At the r²SCAN level, Ba₃O₈Sb₂ [R-3m, rhombohedral] shows a D_calc of 5.70 g/cm3, a formation energy with respect to competing phases of 60 meV atom⁻¹ and an atomisation energy per atom of 4.94 eV/atom.
At the r²SCAN level, YbB12 [Fm-3m] shows a theoretical energy gap of 0.00 eV. Experiment gives it a band gap of 0.01 eV (electrical resistivity).